perovskite CdVO3 in Pnma; r2SCAN+U; formation energy: -2.0 eV per atom
orthorhombic Ag2S (silver sulfide) in Cmcm, orthorhombic; r2SCAN+rVV10; formation energy: -0.1 eV per atom [observed: Ag2S (P21/c): formation enthalpy -32 kJ/mol (298 K, thermochemical tables)]
monoclinic TaHoCa2O6 in P2_1/c, monoclinic; DFT-HSE06 (remark: 4f levels left out); theoretical band gap: 5.7 eV
orthorhombic Ti3S(010) surface in Cmcm, orthorhombic; DFT-r2SCAN; surface energy: 1.7 J/m²